{"formula": "ordered In₀.₂Ga₀.₆Al₀.₂Sb", "sg": "Imm2, no. 44", "case": "biaxial ε∥ = +1.2%, (001) plane", "xc": "GGA-PBE", "avg. in-plane stress (+ = tension) [GPa]": 0.775}
{"formula": "Li3AgAuCl5", "sg": "Imm2", "xc": "PBE+D3(BJ)", "density [g cm⁻³]": 4.549, "mean nearest-neighbour (NN) spacing [Å]": 2.510, "cell length a [Å]": 3.651, "lattice constant b [Å]": 5.029, "lattice parameter c [Å]": 20.00, "mean first-shell distance at the Cl site [Å]": 2.544}
{"formula": "rocksalt TiN", "sg": "Fm3̄m, no. 225", "xc": "GGA-PBE", "V/N [Å3/atom]": 9.6, "lab value": "volume = 9.49 Å³/atom (diffraction)"}
{"formula": "Pb₅C₃Ge₂", "sg": "P3m1, no. 156", "xc": "optB88-vdW", "remark": "doubtful: it includes the strain energy of another functional's geometry", "heat of formation [eV per atom]": 1.02}